Calculated properties

Calculations on a sheet of In6Se5S (+2.4% biaxial strain in its plane) with revPBE (remark: doubtful) yield an electron affinity of 4.80 eV.
With HSE03, we obtain for BaCaTi2O6 (P4mm) a theoretical smallest direct gap of 3.336 eV.
With optB88-vdW, we obtain for hexagonal diiron silicide (No. 194) (under 3 GPa) a net magnetic moment of 1.01 μB per atom.
With MACE-MPA-0 (machine-learned potential), we obtain for monoclinic AlGa₃N₄ (No. 6) (under 10 GPa) a volume of 10.8 Å³ per atom.
With SevenNet-l3i5 (machine-learned potential), we obtain for tetragonal O₆PtSr₂Te (No. 87) a volume of 13.9 Å³ per atom.
Calculations on tetragonal CaLi₂Si₂ (No. 139) (under 6 GPa) with DFT (LDA) yield a density of states within about 0.2 eV of the Fermi level of 0.287 states/eV per atom.
With PBE0, we obtain for monoclinic AlGaPSb (No. 6) a theoretical smallest direct gap of 1.556 eV.
With DFT-PBEsol, we obtain for trigonal BInN₂ (No. 156) a theoretical smallest direct gap of 0.880 eV.
Calculations on zinc-blende InP (F-43m) with r2SCAN+rVV10 yield a hole mass (harmonic mean over directions) of 0.171 m_e. Measurements on it find a hole mass of 0.56 m_e (300 K).
With MACE-MPA-0+D3(BJ) (machine-learned potential), we obtain for SnSiO4 (Cc) (-1.2% uniaxial strain along [010]) a volume of 16.0 Å³ per atom.
With GW (G0W0@LDA), we obtain for monoclinic HfPtS₄ (No. 10) ((100)-plane biaxial strain: +1.6%) (remark: doubtful: the step to a band edge, which was taken from another method's bands, may not hold here) a theoretical band gap of 1.25 eV.
With PW91, we obtain for AlH3 (R-3c) (-2.4% biaxial strain in the (0001) plane) a theoretical smallest direct gap of 2.416 eV. Measurements on unstrained AlH3 (R-3c) find an optical gap of 3.72 eV (powder, UV-vis diffuse reflectance absorption edge).
With DFT (LDA), we obtain for niobium a density of states at the Fermi level of 1.530 states/eV per atom and a mean Fermi velocity of 5.781 10⁵ m/s.
Calculations on monoclinic AsSSbTe₂ (No. 6) with DFT-PBEsol yield a mean distance from the As site to its 6 nearest neighbours of 2.838 Å.
With DFT-PBE, we obtain for trigonal As₅Cs₃O₉ (No. 157) a formation energy of -1.46 eV per atom.
With DFT-PBE, we obtain for monoclinic Cs₂Na₂O₅Sb₂ (No. 8) ((010)-plane biaxial strain: +2%) a volume of 26.7 Å³ per atom.
With PET-OMAD-S (machine-learned potential), we obtain for orthorhombic AsBr₄Cs (No. 65) a lowest optical phonon at the zone centre (negative if imaginary) of -81.60 cm⁻¹.
Calculations on Rb2Ca2Cl5Br (Cmmm) (on the lattice of Cs2Ca2Cl5Br) with LDA (VWN) (remark: doubtful) yield a hole mass (harmonic mean over directions) of 1.564 m_e.
With optB88-vdW, we obtain for ScN (P63/mmc) (-1.5% biaxial strain in the (0001) plane) a theoretical smallest direct gap of 1.145 eV. In experiments on unstrained ScN (rock-salt, Fm-3m), the smallest direct gap is 2.1 eV.
Calculations on a free-standing 2D crystal of MoSe₄W (biaxial strain ε∥ = +1%) with DFT-PBEsol yield a mean electron effective mass of 0.42 electron masses.
With DFT-PBEsol, we obtain for orthorhombic manganese selenide (No. 36) (remark: doubtful) a mean electron effective mass of 2.01 electron masses.
With PET-OMat-S (machine-learned potential), we obtain for KCrO2 (C2/m) (+2% biaxial strain in the (100) plane) an energy relative to the unstrained cell of 6.113 meV/atom and a mean in-plane stress, positive in tension of 3.748 GPa.
Calculations on cubic Cr₂F₆KTl (No. 225) with MACE-MPA-0 (machine-learned potential) (remark: doubtful: this method may have relaxed the cell to another structure than the given one) yield a volume of 15.6 Å³ per atom.
With DFT (LDA), we obtain for cubic nickel disilicide (No. 225) (+2% strain along the [111] axis, no transverse cell relaxation) (remark: without LO-TO splitting) a highest zone-center phonon frequency of 335 cm⁻¹.
Calculations on BaPI (Cc) (+1.6% biaxial strain in the (010) plane) with PET-OMat-S (machine-learned potential) yield a volume of 37.7 Å³ per atom.
With DFT-r2SCAN, we obtain for rhombohedral Cu₆Pt (No. 166) a lattice constant a of 2.616 Å, a lattice constant c of 43.49 Å, a density of 11.14 g/cm³, a mean distance to the nearest neighbour of 2.528 Å, a shortest distance from Pt to its first shell of neighbours of 2.616 Å and a longest distance from Pt to its first shell of neighbours of 2.679 Å.
With MACE-MPA-0 (machine-learned potential), we obtain for orthorhombic Ga₂Ni₂ScTa (No. 26) a volume of 15.0 Å³ per atom.
With DFT-PBE, we obtain for tetragonal HfO₅W (No. 107) (under 3 GPa) a change in volume of -2.306 %.
Calculations on Rb5CuSe3 (P-62m) (+1% biaxial strain in the (11-20) plane) with PET-OMat-S (machine-learned potential) yield an energy relative to the unstrained cell of 0.334 meV/atom and a mean in-plane stress, positive in tension of 0.144 GPa.
With DFT-PBE, we obtain for TiVGe2 (Pmmm) (at 1.5 GPa) a volume of 15.2 Å³ per atom.
Calculations on LiOsGe2O6 (Fm-3m) with DFT-PBE yield a volume of 11.5 Å³ per atom.
With DFT-PBE, we obtain for trigonal Ga₂N₃Y (No. 164) (remark: without LO-TO splitting) a highest zone-center phonon frequency of 597 cm⁻¹.